First-principles data

r2SCAN+rVV10 predicts that TlCdPuCl6 (space group P-31c) has a Pu spin moment magnitude (with SOC) of 4.55 μ_B and a net spin magnetisation including spin-orbit coupling of 4.86 μB per formula unit.
r²SCAN gives orthorhombic CrGdB4 (space group Pbam, #55) a shear modulus G of 206 GPa, a tensile modulus of 460 GPa, a Poisson coefficient of 0.11, a calculated density of 6.98 g/cm^3, a bulk modulus under hydrostatic loading of 198 GPa and a universal anisotropy factor AU of 0.08.
r2SCAN+U gives La2CuPtO6 (space group P21/m) an energy above the hull (EAH) of 0.0 meV atom⁻¹, a calculated density of 8.33 g/cm^3 and a ΔHf (incl. SOC) of -2.358 eV/atom.
r²SCAN gives tetragonal RhRuHfGe (space group I-4m2, #119) a real part of the dielectric function at 633 nm of 17 and an imaginary part of the dielectric function at 633 nm of 17.
r²SCAN gives orthorhombic RhSrAs2 (space group Imm2, #44) a real part of the dielectric function at 633 nm of 8.9 and an imaginary part of the dielectric function at 633 nm of 12.
r²SCAN predicts that Sc(TeO3)F (space group Pnna) has a mean atoms-in-molecules (AIM) charge on Sc of 2.20 e, a mean atoms-in-molecules (AIM) charge on Te of 2.42 e, a mean atoms-in-molecules (AIM) charge on O of -1.28 e and a mean atoms-in-molecules (AIM) charge on F of -0.79 e.
r2SCAN+rVV10 gives CrSeI (space group Cmcm) a mh* along c of 0.14 mₑ, a mh* along a of 1.1 mₑ and a hole mass along the b-axis of 2.5 mₑ.
r2SCAN+rVV10 gives La4ZnTe3 (space group Cmmm) a partial DOS of La 5d states at EF per eV and La atom of 0.69, a partial DOS of La 4f states at EF per eV and La atom of 0.094, a partial DOS of Zn 3d states at EF per eV and Zn atom of 0.009, a partial DOS of Te 5s states at EF per eV and Te atom of 0.005 and a partial DOS of Te 5p states at EF per eV and Te atom of 0.071.
r2SCAN+rVV10 gives monoclinic PaNaCl5 (space group C2/c, #15) an average Bader volume of Na of 10.2 Å^3, an average Bader volume of Pa of 19.8 Å^3 and an average Bader volume of Cl of 35.5 Å^3.
r2SCAN+rVV10 gives orthorhombic NpBa2Se4 (space group Pbam, #55) a Vzz at the Ba nucleus of -6.98 ×10²¹ V/m², an asymmetry parameter η of the Ba EFG tensor of 0.50, a size of the Ba NMR quadrupolar coupling CQ of 39.8 MHz and a highest-frequency Ba NQR line of 20.7 MHz.
r²SCAN gives Sc6SnSi2Se3 (space group C2/m) a 450 nm reflectance of 38 %, a 550 nm reflectance of 42 %, a 633 nm reflectance of 43 % and a 650 nm reflectance of 43 %.
r²SCAN predicts that cubic Cr4GaCoS8 (space group F-43m, #216) has a shear modulus G of 44.1 GPa, a tensile modulus of 115 GPa, a Poisson coefficient of 0.30, a calculated density of 4.00 g/cm^3, a bulk modulus under hydrostatic loading of 95.0 GPa and a universal anisotropy factor AU of 0.17.
HSE predicts that trigonal YCaCsCl6 (space group P312, #149) has a calculated energy band gap of 6.9 eV.
r²SCAN gives orthorhombic Al3Cu2NiScY2 (space group Amm2, #38) a volume-normalised absorption cross-section of a small spherical particle in water over 400–700 nm of 17 μm²/μm³ and a volume-normalised absorption cross-section of a small spherical particle in water over 700–1350 nm of 6.5 μm²/μm³.
r²SCAN gives rhombohedral AuPt2Pd (space group R-3m, #166) a real part of the dielectric function at 633 nm of -17 and an imaginary part of the dielectric function at 633 nm of 19.
Experimentally, C6H8N2OS (P21/c) has a volume of 9.50 Å³/atom (173 K, diffraction). r2SCAN+rVV10 predicts that monoclinic C6H8N2OS (space group P21/c, #14) has a mean atomic volume of 10 Å3/atom.
r2SCAN+U+rVV10 gives monoclinic WTeBr9 (space group P21/m, #11) a mean combined spin moment of each W atom and the polarization it induces of 1 μ_B.
r²SCAN gives Sc5Hf3 (space group Pmm2) an unscreened plasma frequency of 2.16 eV, an RMS Fermi velocity of 2.23 ×10⁵ m/s, a ρ0λ product of 24.8 ×10⁻¹⁶ Ω m², a plasma frequency along the direction where it is lowest of 1.73 eV, an ωp,max of 2.78 eV and a ρλ product along the best axis of 15.5 ×10⁻¹⁶ Ω m².
r2SCAN+rVV10 gives orthorhombic Bi6In2Ca5 (space group Pbam, #55) a ρλ along the worst axis of 185 ×10⁻¹⁶ Ω m².
r2SCAN+U predicts that orthorhombic CoEuO3 (space group Pnma, #62) has a me* (DOS) of 5.3 mₑ, an effective density of states in the conduction band at room temperature of 3.1e+20 cm⁻³, an energy offset of the next same-spin conduction band of 0.00 eV, a spin splitting between the conduction band edges of 1.10 eV, an effective mass of holes of 3.3 mₑ and a mh* (DOS) of 2.5 mₑ.
r²SCAN gives tetragonal Pd9TaSb2 (space group P4/mmm, #123) an average Bader volume of Ta of 12.8 Å^3, an average Bader volume of Pd of 15.9 Å^3 and an average Bader volume of Sb of 18.0 Å^3.
r²SCAN gives orthorhombic Pd2ScSb (space group Pmmn, #59) a formation energy from the elements of -0.9 eV/atom.
r2SCAN+U predicts that trigonal SnMnBaF6 (space group P3, #143) has a Mn spin moment magnitude (with SOC) of 4.21 μ_B.
r²SCAN gives tetragonal Al2NiHf (space group P4/mmm, #123) a mean atomic volume of 15 Å3/atom.